Calculated properties

## Ag2Cu7 (R-3), (11-20) surface, 9.1 Å film
DFT (LDA) results
calculated bandgap energy: 0.0 eV

## Mo<sub>3</sub>S<sub>10</sub>W<sub>2</sub> (Cm, monoclinic), isolated sheet, 1L
HSE06+D3(BJ) results
calculated bandgap energy: 2.2 eV
experiment: Mo0.6W0.4S2 (alloy, P63/mmc): optical gap = 1.83 eV (film, 5.2 nm, A exciton peak in optical transmission)

## Cu<sub>4</sub>Pd<sub>7</sub>Ti (P-3m1, trigonal)
DFT-HSE06 results
calculated bandgap energy: 0.0 eV

## K2HgGeSe4 (I-42m)
GW (G0W0@PBEsol) results
calculated bandgap energy: 2.7 eV

## BiLaY (I4/mmm, tetragonal)
HSEsol+SOC results
calculated bandgap energy: 0.0 eV

## ZnAl<sub>2</sub>Se<sub>4</sub> (zinc aluminum selenide) (I-42m, tetragonal), (101) facet, 14.6 Å thick
DFT-PBEsol results
calculated bandgap energy: 1.9 eV
experiment: ZnAl2Se4 (I-4): band gap = 3.52 eV (at 13 K, by optical spectroscopy, on a single crystal)

## Pb<sub>3</sub>S<sub>5</sub>Sn<sub>2</sub> (C2/m, monoclinic)
DFT-HSE06 results
calculated bandgap energy: 0.3 eV

## Ta2W3 (P4/mmm), (101) surface, 12.5 Å film
DFT-HSE06 results
calculated bandgap energy: 0.0 eV

## BiGa<sub>2</sub>Sn<sub>2</sub>(100) (P4/mbm, tetragonal), 12.8 Å thick
DFT-PBEsol results
calculated bandgap energy: 0.0 eV

## CoGeTi (Cmc2<sub>1</sub>, orthorhombic)
DFT-HSE06 results
calculated bandgap energy: 0.0 eV

## antifluorite dimagnesium silicide(311), 5.7 Å thick
DFT-PBEsol results
calculated bandgap energy: 0.0 eV
experiment: bulk Mg2Si (antifluorite, Fm-3m): band gap = 0.77 eV (0 K, indirect)

## Sc2Au3Ag (P4mm), (110) surface, 5.0 Å film
HSEsol results
calculated bandgap energy: 0.0 eV

## AuGaSc (P6<sub>3</sub>/mmc, hexagonal)
DFT-r2SCAN results
calculated bandgap energy: 0.0 eV

## La4YCu5 (P4/mmm)
HSEsol results
calculated bandgap energy: 0.0 eV

## Cl<sub>6</sub>Fr<sub>2</sub>InSc(110) (Fm-3m, cubic), 11.6 Å thick
HSEsol results
calculated bandgap energy: 3.5 eV

## Fe4Co (Fmmm), (010) surface, 7.9 Å film
DFT-PBEsol results
calculated bandgap energy: 0.0 eV